Computed values

Task: estimate the PET-OMat-S (machine-learned potential) result for NbCu4 in I4/m.
Answer: average volume per atom 13.2 A^3/atom

Q: What does r²SCAN give for YNbN2O in Pmc21?
A: The average volume per atom is 13.0 A^3/atom.

Task: estimate the PBEsol result for Ca₂SiTe₄ in Cmmm, No. 65.
Answer: average volume per atom 33.1 A^3/atom

Q: What does MACE-MPA-0+D3(BJ) (machine-learned potential) give for InSeS in Cm, No. 8?
A: The average volume per atom is 24.2 A^3/atom.

Q: What does r²SCAN give for Cu₄Pt in I4/mmm, No. 139?
A: The average volume per atom is 12.3 A^3/atom.

Task: estimate the PET-OMAD-S+D3(BJ) (machine-learned potential) result for Hg2Zn3Te5 in I-4m2.
Answer: average volume per atom 29.4 A^3/atom

Task: estimate the MACE-MPA-0 (machine-learned potential) result for ZrSc₃O₆ in P2₁/m, No. 11.
Answer: average volume per atom 11.3 A^3/atom

Task: estimate the r²SCAN result for Zn₂SiO₄ in I4̄2d, No. 122.
Answer: average volume per atom 11.4 A^3/atom
Experiment gives Zn2SiO4 (R-3) a volume of 12.46 Å³/atom (diffraction).

Task: estimate the SevenNet-l3i5 (machine-learned potential) result for Zn₄Au₅Hf in P4/mmm, No. 123.
Answer: average volume per atom 16.8 A^3/atom

Q: What does PBEsol give for W₃V in Fm3̄m, No. 225?
A: The average volume per atom is 15.0 A^3/atom.

Q: What does PET-OMat-S+D3(BJ) (machine-learned potential) give for ZnSr₂AsSb in Cmc2₁, No. 36?
A: The average volume per atom is 29.1 A^3/atom.

Task: estimate the PET-OMat-S (machine-learned potential) result for Sn₂In₃RhLa₃ in P6̄2m, No. 189.
Answer: average volume per atom 27.2 A^3/atom

Q: What does SevenNet-0 (machine-learned potential) give for TaTi₂NaO₆ in R3̄, No. 148?
A: The average volume per atom is 12.4 A^3/atom.

Q: What does r²SCAN give for Al₄In₄N₂As₃P₃ in Cm, No. 8?
A: The average volume per atom is 20.9 A^3/atom.

Q: What does PBEsol+D3 give for Ga₄As₂PBi in P4̄2m, No. 111?
A: The average volume per atom is 23.9 A^3/atom.

Task: estimate the PET-OMat-S (machine-learned potential) result for Fe₃Ti₂TaAs₃ in Amm2, No. 38.
Answer: average volume per atom 13.7 A^3/atom

Task: estimate the HSE06 result for ZnHgMg₂Se₄ in Cm, No. 8.
Answer: average volume per atom 26.3 A^3/atom

Task: estimate the HSE06 result for SnHgAg₂S₂Se₂ in P1, No. 1.
Answer: average volume per atom 26.5 A^3/atom

Task: estimate the r²SCAN result for ZnBaSe₂ in P4₂/m, No. 84.
Answer: average volume per atom 35.8 A^3/atom

Q: What does PBEsol give for Fe5Co3Ni2 in C2/m?
A: The average volume per atom is 11.0 A^3/atom.

Task: estimate the PBEsol result for Cu₂TiZrSi₄ in P4mm, No. 99.
Answer: average volume per atom 14.2 A^3/atom

Q: What does PET-OMat-S (machine-learned potential) give for Ca2Au3Ag in Fmmm?
A: The average volume per atom is 23.3 A^3/atom.

Q: What does r²SCAN give for BaBi2S6 in C2/m?
A: The average volume per atom is 30.2 A^3/atom.

Task: estimate the r²SCAN result for Sc₃C in Immm, No. 71.
Answer: average volume per atom 19.6 A^3/atom